Simulation summary

* Mg3 Se4 Zn1 (P4̄3m, cubic): Boltzmann equation in r²SCAN fractional contribution of intermode tunnelling to κph at T = 300 K from the phonon Boltzmann equation in r2SCAN 1.01 %, κL,max/κL,min at 300 K (r2SCAN, BTE) 1.00, r2SCAN BTE phonon thermal conductivity κph in the direction of poorest heat conduction at 300 K 16.15 W/(m·K), average phonon linewidth-to-frequency ratio at 300 K from the Boltzmann transport equation with r2SCAN 0.75 %, isotropic average of the lattice thermal conductivity tensor at 300 K (Boltzmann transport, r2SCAN meta-GGA) 16.15 W/(m·K), r2SCAN orientationally averaged lattice thermal conductivity κ_lat for 20 nm grains at 300 K 3.66 W/(m·K)
* Al2 Cu2 S1 Te3 (C2, monoclinic): Boltzmann equation in r²SCAN fractional contribution of intermode tunnelling to κph at T = 300 K from the phonon Boltzmann equation in r2SCAN 0.89 %, κL,max/κL,min at 300 K (r2SCAN, BTE) 1.22, r2SCAN BTE phonon thermal conductivity κph in the direction of poorest heat conduction at 300 K 6.26 W/(m·K), average phonon linewidth-to-frequency ratio at 300 K from the Boltzmann transport equation with r2SCAN 1.91 %, isotropic average of the lattice thermal conductivity tensor at 300 K (Boltzmann transport, r2SCAN meta-GGA) 6.95 W/(m·K)
* CdBeTe2 (Pna21): Boltzmann equation in r²SCAN+rVV10 fractional contribution of intermode tunnelling to κph at T = 300 K from the phonon Boltzmann equation in r2SCAN 1.44 %, κL,max/κL,min at 300 K (r2SCAN, BTE) 1.15, r2SCAN BTE phonon thermal conductivity κph in the direction of poorest heat conduction at 300 K 5.30 W/(m·K), average phonon linewidth-to-frequency ratio at 300 K from the Boltzmann transport equation with r2SCAN 0.80 %, average lattice thermal conductivity at 300 K (r2SCAN+rVV10) 5.8 W/(m·K)
* Sn3 Te4 (R3̄m, rhombohedral): Boltzmann equation in r²SCAN+rVV10 fractional contribution of intermode tunnelling to κph at T = 300 K from the phonon Boltzmann equation in r2SCAN 5.00 %, mean phonon Γ/ω (r2SCAN, 300 K) 1.9 %
* Cs1 O6 Te2 (R3̄m, rhombohedral): Boltzmann equation in r²SCAN fractional contribution of intermode tunnelling to κph at T = 300 K from the phonon Boltzmann equation in r2SCAN 15.02 %, κL,max/κL,min at 300 K (r2SCAN, BTE) 1.07, r2SCAN BTE phonon thermal conductivity κph in the direction of poorest heat conduction at 300 K 2.43 W/(m·K), average phonon linewidth-to-frequency ratio at 300 K from the Boltzmann transport equation with r2SCAN 2.48 %, κl,avg at T = 300 K (r²SCAN) 2.55 W/(m·K)
* Gd6NiTe2 (P-62m): Boltzmann equation in r²SCAN fractional contribution of intermode tunnelling to κph at T = 300 K from the phonon Boltzmann equation in r2SCAN 5.23 %, average phonon linewidth-to-frequency ratio at 300 K from the Boltzmann transport equation with r2SCAN 1.16 %
* spinel MgIn₂S₄: Boltzmann equation in r²SCAN+rVV10 fractional contribution of intermode tunnelling to κph at T = 300 K from the phonon Boltzmann equation in r2SCAN 5.95 %, κL,max/κL,min at 300 K (r2SCAN, BTE) 1.00, r2SCAN BTE phonon thermal conductivity κph in the direction of poorest heat conduction at 300 K 7.02 W/(m·K), average phonon linewidth-to-frequency ratio at 300 K from the Boltzmann transport equation with r2SCAN 2.00 %, isotropic average of the lattice thermal conductivity tensor at 300 K (Boltzmann transport, r2SCAN meta-GGA) 7.02 W/(m·K), orientationally averaged lattice contribution to the thermal conductivity for a crystallite size of 50 nm at 300 K (vdW-corrected r2SCAN) 2.5 W/(m·K)
* zinc-blende BePo: Boltzmann equation in r²SCAN fractional contribution of intermode tunnelling to κph at T = 300 K from the phonon Boltzmann equation in r2SCAN 0.26 %, κL,max/κL,min at 300 K (r2SCAN, BTE) 1.00, r2SCAN BTE phonon thermal conductivity κph in the direction of poorest heat conduction at 300 K 48.73 W/(m·K), average phonon linewidth-to-frequency ratio at 300 K from the Boltzmann transport equation with r2SCAN 0.62 %, isotropic average of the lattice thermal conductivity tensor at 300 K (Boltzmann transport, r2SCAN meta-GGA) 48.73 W/(m·K), r2SCAN orientationally averaged lattice thermal conductivity κ_lat for 20 nm grains at 300 K 5.63 W/(m·K)
* Ga3AlO6 (P-1): Boltzmann equation in r²SCAN fractional contribution of intermode tunnelling to κph at T = 300 K from the phonon Boltzmann equation in r2SCAN 2.79 %, κL,max/κL,min at 300 K (r2SCAN, BTE) 1.32, r2SCAN BTE phonon thermal conductivity κph in the direction of poorest heat conduction at 300 K 13.25 W/(m·K), mean phonon Γ/ω (r2SCAN, 300 K) 1.1 %, isotropic average of the lattice thermal conductivity tensor at 300 K (Boltzmann transport, r2SCAN meta-GGA) 15.73 W/(m·K)
* chalcopyrite CuGaTe₂: Boltzmann equation in r²SCAN fractional contribution of intermode tunnelling to κph at T = 300 K from the phonon Boltzmann equation in r2SCAN 1.25 %, κL,max/κL,min at 300 K (r2SCAN, BTE) 1.00, r2SCAN BTE phonon thermal conductivity κph in the direction of poorest heat conduction at 300 K 11.74 W/(m·K), average phonon linewidth-to-frequency ratio at 300 K from the Boltzmann transport equation with r2SCAN 1.01 %, κl,avg at T = 300 K (r²SCAN) 11.8 W/(m·K); vs experiment: thermal conductivity 6.4 W/(m K) (chalcopyrite)
* O1 Sb2 Se2 (C2/m, monoclinic): Boltzmann equation in r²SCAN+rVV10 fractional contribution of intermode tunnelling to κph at T = 300 K from the phonon Boltzmann equation in r2SCAN 9.75 %, κL,max/κL,min at 300 K (r2SCAN, BTE) 5.46, r2SCAN BTE phonon thermal conductivity κph in the direction of poorest heat conduction at 300 K 0.84 W/(m·K), average phonon linewidth-to-frequency ratio at 300 K from the Boltzmann transport equation with r2SCAN 5.21 %, average lattice thermal conductivity at 300 K (r2SCAN+rVV10) 2.15 W/(m·K)
* InGaTe3 (Cc): Boltzmann equation in r²SCAN fractional contribution of intermode tunnelling to κph at T = 300 K from the phonon Boltzmann equation in r2SCAN 3.20 %, κL,max/κL,min at 300 K (r2SCAN, BTE) 1.52, κ_lat along the lowest-conductivity axis (T = 300 K, r²SCAN) 1.49 W/(m·K), average phonon linewidth-to-frequency ratio at 300 K from the Boltzmann transport equation with r2SCAN 1.56 %, isotropic average of the lattice thermal conductivity tensor at 300 K (Boltzmann transport, r2SCAN meta-GGA) 1.89 W/(m·K)
* Cd2 Li2 O3 (C2/m, monoclinic): Boltzmann equation in r²SCAN fractional contribution of intermode tunnelling to κph at T = 300 K from the phonon Boltzmann equation in r2SCAN 7.15 %, κL,max/κL,min at 300 K (r2SCAN, BTE) 1.93, r2SCAN BTE phonon thermal conductivity κph in the direction of poorest heat conduction at 300 K 3.46 W/(m·K), mean phonon Γ/ω (r2SCAN, 300 K) 4.3 %, κl,avg at T = 300 K (r²SCAN) 5.58 W/(m·K)
* Lu2 Mg1 S4 (Pnma, orthorhombic): Boltzmann equation in r²SCAN fractional contribution of intermode tunnelling to κph at T = 300 K from the phonon Boltzmann equation in r2SCAN 4.50 %, κL,max/κL,min at 300 K (r2SCAN, BTE) 1.57, r2SCAN BTE phonon thermal conductivity κph in the direction of poorest heat conduction at 300 K 2.91 W/(m·K), average phonon linewidth-to-frequency ratio at 300 K from the Boltzmann transport equation with r2SCAN 1.76 %, κl,avg at T = 300 K (r²SCAN) 3.83 W/(m·K)
* In1 S1 (P6₃/mmc, hexagonal): Boltzmann equation in r²SCAN+rVV10 fractional contribution of intermode tunnelling to κph at T = 300 K from the phonon Boltzmann equation in r2SCAN 0.35 %, κL,max/κL,min at 300 K (r2SCAN, BTE) 7.11, r2SCAN BTE phonon thermal conductivity κph in the direction of poorest heat conduction at 300 K 2.20 W/(m·K), average phonon linewidth-to-frequency ratio at 300 K from the Boltzmann transport equation with r2SCAN 0.68 %, isotropic average of the lattice thermal conductivity tensor at 300 K (Boltzmann transport, r2SCAN meta-GGA) 11.16 W/(m·K)
* Al1 Cd1 Cu1 Te3 (Cm, monoclinic): Boltzmann equation in r²SCAN fractional contribution of intermode tunnelling to κph at T = 300 K from the phonon Boltzmann equation in r2SCAN 1.00 %, κL,max/κL,min at 300 K (r2SCAN, BTE) 1.28, r2SCAN BTE phonon thermal conductivity κph in the direction of poorest heat conduction at 300 K 4.89 W/(m·K), average phonon linewidth-to-frequency ratio at 300 K from the Boltzmann transport equation with r2SCAN 1.50 %, isotropic average of the lattice thermal conductivity tensor at 300 K (Boltzmann transport, r2SCAN meta-GGA) 5.42 W/(m·K)
* 2H-MoSe2 (P63/mmc): Boltzmann equation in r²SCAN+rVV10 fractional contribution of intermode tunnelling to κph at T = 300 K from the phonon Boltzmann equation in r2SCAN 0.08 %, κL,max/κL,min at 300 K (r2SCAN, BTE) 29.93, r2SCAN BTE phonon thermal conductivity κph in the direction of poorest heat conduction at 300 K 1.64 W/(m·K), average phonon linewidth-to-frequency ratio at 300 K from the Boltzmann transport equation with r2SCAN 0.33 %, average lattice thermal conductivity at 300 K (r2SCAN+rVV10) 33.26 W/(m·K); vs experiment: thermal conductivity 2.5 W/(m K) (along c, 295 K, time-domain thermoreflectance)
* NaNb3O8 (P21/c): Boltzmann equation in r²SCAN fractional contribution of intermode tunnelling to κph at T = 300 K from the phonon Boltzmann equation in r2SCAN 22.51 %, κL,max/κL,min at 300 K (r2SCAN, BTE) 1.87, r2SCAN BTE phonon thermal conductivity κph in the direction of poorest heat conduction at 300 K 2.18 W/(m·K), average phonon linewidth-to-frequency ratio at 300 K from the Boltzmann transport equation with r2SCAN 2.47 %, κl,avg at T = 300 K (r²SCAN) 2.99 W/(m·K)
* skippenite (Bi2TeSe2) (R-3m): Boltzmann equation in r²SCAN+rVV10 fractional contribution of intermode tunnelling to κph at T = 300 K from the phonon Boltzmann equation in r2SCAN 7.05 %, κL,max/κL,min at 300 K (r2SCAN, BTE) 2.76, lowest directional κL at 300 K (r2SCAN+vdW) 0.79 W/(m·K), mean relative phonon linewidth at 300 K (dispersion-corrected r2SCAN) 3.4 %, isotropic average of the lattice thermal conductivity tensor at 300 K (Boltzmann transport, r2SCAN meta-GGA) 1.71 W/(m·K); vs experiment: thermal conductivity 1.45 W/(m K) (total, n-type)
* Cd1 Se1 Te1 Zn1 (R3m, rhombohedral): Boltzmann equation in r²SCAN+rVV10 fractional contribution of intermode tunnelling to κph at T = 300 K from the phonon Boltzmann equation in r2SCAN 1.06 %, r2SCAN+rVV10 anisotropy ratio (max/min) of the lattice thermal conductivity at 300 K 1.13, lowest directional κL at 300 K (r2SCAN+vdW) 6.23 W/(m·K), mean relative phonon linewidth at 300 K (dispersion-corrected r2SCAN) 1.9 %, isotropic average of the lattice thermal conductivity tensor at 300 K (Boltzmann transport, r2SCAN meta-GGA) 6.76 W/(m·K)
* Ge1 Sc2 Se1 (R3̄m, rhombohedral): Boltzmann equation in r²SCAN+rVV10 fractional contribution of intermode tunnelling to κph at T = 300 K from the phonon Boltzmann equation in r2SCAN 1.00 %, average phonon linewidth-to-frequency ratio at 300 K from the Boltzmann transport equation with r2SCAN 0.60 %
* MgBeSe2 (I-42d): Boltzmann equation in r²SCAN fractional contribution of intermode tunnelling to κph at T = 300 K from the phonon Boltzmann equation in r2SCAN 0.80 %, κL,max/κL,min at 300 K (r2SCAN, BTE) 1.15, r2SCAN BTE phonon thermal conductivity κph in the direction of poorest heat conduction at 300 K 17.29 W/(m·K), average phonon linewidth-to-frequency ratio at 300 K from the Boltzmann transport equation with r2SCAN 0.61 %, κl,avg at T = 300 K (r²SCAN) 19.0 W/(m·K)
* B2 C6 Ca1 (Fmm2, orthorhombic): Boltzmann equation in r²SCAN+rVV10 fractional contribution of intermode tunnelling to κph at T = 300 K from the phonon Boltzmann equation in r2SCAN 1.00 %, κL,max/κL,min at 300 K (r2SCAN, BTE) 7.22, r2SCAN BTE phonon thermal conductivity κph in the direction of poorest heat conduction at 300 K 11.06 W/(m·K), average phonon linewidth-to-frequency ratio at 300 K from the Boltzmann transport equation with r2SCAN 1.00 %, average lattice thermal conductivity at 300 K (r2SCAN+rVV10) 53.25 W/(m·K)
* zinc-blende BeTe: Boltzmann equation in r²SCAN fractional contribution of intermode tunnelling to κph at T = 300 K from the phonon Boltzmann equation in r2SCAN 0.23 %, κL,max/κL,min at 300 K (r2SCAN, BTE) 1.00, r2SCAN BTE phonon thermal conductivity κph in the direction of poorest heat conduction at 300 K 77.55 W/(m·K), average phonon linewidth-to-frequency ratio at 300 K from the Boltzmann transport equation with r2SCAN 0.23 %, isotropic average of the lattice thermal conductivity tensor at 300 K (Boltzmann transport, r2SCAN meta-GGA) 77.55 W/(m·K), r2SCAN orientationally averaged lattice thermal conductivity κ_lat for 20 nm grains at 300 K 8.67 W/(m·K)
* chalcopyrite ZnGeSb2 (I-42d): Boltzmann equation in r²SCAN+rVV10 fractional contribution of intermode tunnelling to κph at T = 300 K from the phonon Boltzmann equation in r2SCAN 0.85 %, κL,max/κL,min at 300 K (r2SCAN, BTE) 1.04, r2SCAN BTE phonon thermal conductivity κph in the direction of poorest heat conduction at 300 K 16.27 W/(m·K), average phonon linewidth-to-frequency ratio at 300 K from the Boltzmann transport equation with r2SCAN 0.63 %, average lattice thermal conductivity at 300 K (r2SCAN+rVV10) 16.7 W/(m·K)
* Hg1 S2 Zn1 (R3m, rhombohedral): Boltzmann equation in r²SCAN+rVV10 fractional contribution of intermode tunnelling to κph at T = 300 K from the phonon Boltzmann equation in r2SCAN 7.40 %, κL,max/κL,min at 300 K (r2SCAN, BTE) 2.07, r2SCAN BTE phonon thermal conductivity κph in the direction of poorest heat conduction at 300 K 0.88 W/(m·K), average phonon linewidth-to-frequency ratio at 300 K from the Boltzmann transport equation with r2SCAN 5.52 %, isotropic average of the lattice thermal conductivity tensor at 300 K (Boltzmann transport, r2SCAN meta-GGA) 1.51 W/(m·K)
* Ga1 P1: Boltzmann equation in r²SCAN fractional contribution of intermode tunnelling to κph at T = 300 K from the phonon Boltzmann equation in r2SCAN 0.40 %, κL,max/κL,min at 300 K (r2SCAN, BTE) 1.00, r2SCAN BTE phonon thermal conductivity κph in the direction of poorest heat conduction at 300 K 101.94 W/(m·K), average phonon linewidth-to-frequency ratio at 300 K from the Boltzmann transport equation with r2SCAN 0.59 %, isotropic average of the lattice thermal conductivity tensor at 300 K (Boltzmann transport, r2SCAN meta-GGA) 101.94 W/(m·K), r2SCAN orientationally averaged lattice thermal conductivity κ_lat for 20 nm grains at 300 K 8.08 W/(m·K); vs experiment: thermal conductivity 110 W/(m K) (zincblende, 298 K)
* Ca2 O6 Sb1 Sc1 (P2₁/c, monoclinic): Boltzmann equation in r²SCAN fractional contribution of intermode tunnelling to κph at T = 300 K from the phonon Boltzmann equation in r2SCAN 7.75 %, κL,max/κL,min at 300 K (r2SCAN, BTE) 1.11, r2SCAN BTE phonon thermal conductivity κph in the direction of poorest heat conduction at 300 K 6.68 W/(m·K), mean phonon Γ/ω (r2SCAN, 300 K) 1.8 %, κl,avg at T = 300 K (r²SCAN) 6.93 W/(m·K)
* chalcopyrite BeSnP₂: Boltzmann equation in r²SCAN fractional contribution of intermode tunnelling to κph at T = 300 K from the phonon Boltzmann equation in r2SCAN 0.39 %, κL,max/κL,min at 300 K (r2SCAN, BTE) 1.12, r2SCAN BTE phonon thermal conductivity κph in the direction of poorest heat conduction at 300 K 32.99 W/(m·K), mean phonon Γ/ω (r2SCAN, 300 K) 0.3 %, isotropic average of the lattice thermal conductivity tensor at 300 K (Boltzmann transport, r2SCAN meta-GGA) 35.58 W/(m·K)
* Cs2 Mg3 P4 Sn1 (Cm, monoclinic): Boltzmann equation in r²SCAN fractional contribution of intermode tunnelling to κph at T = 300 K from the phonon Boltzmann equation in r2SCAN 3.81 %, κL,max/κL,min at 300 K (r2SCAN, BTE) 2.36, r2SCAN BTE phonon thermal conductivity κph in the direction of poorest heat conduction at 300 K 1.46 W/(m·K), average phonon linewidth-to-frequency ratio at 300 K from the Boltzmann transport equation with r2SCAN 1.49 %, κl,avg at T = 300 K (r²SCAN) 2.33 W/(m·K)
* MgZnTeS (R3m): Boltzmann equation in r²SCAN+rVV10 fractional contribution of intermode tunnelling to κph at T = 300 K from the phonon Boltzmann equation in r2SCAN 1.00 %, κL,max/κL,min at 300 K (r2SCAN, BTE) 1.52, r2SCAN BTE phonon thermal conductivity κph in the direction of poorest heat conduction at 300 K 11.46 W/(m·K), average phonon linewidth-to-frequency ratio at 300 K from the Boltzmann transport equation with r2SCAN 0.90 %, average lattice thermal conductivity at 300 K (r2SCAN+rVV10) 15.45 W/(m·K)
* Ga4SnAs2Se (I-42m): Boltzmann equation in r²SCAN+rVV10 fractional contribution of intermode tunnelling to κph at T = 300 K from the phonon Boltzmann equation in r2SCAN 1.12 %, κL,max/κL,min at 300 K (r2SCAN, BTE) 1.36, r2SCAN BTE phonon thermal conductivity κph in the direction of poorest heat conduction at 300 K 9.73 W/(m·K), mean relative phonon linewidth at 300 K (dispersion-corrected r2SCAN) 0.8 %, isotropic average of the lattice thermal conductivity tensor at 300 K (Boltzmann transport, r2SCAN meta-GGA) 12.10 W/(m·K)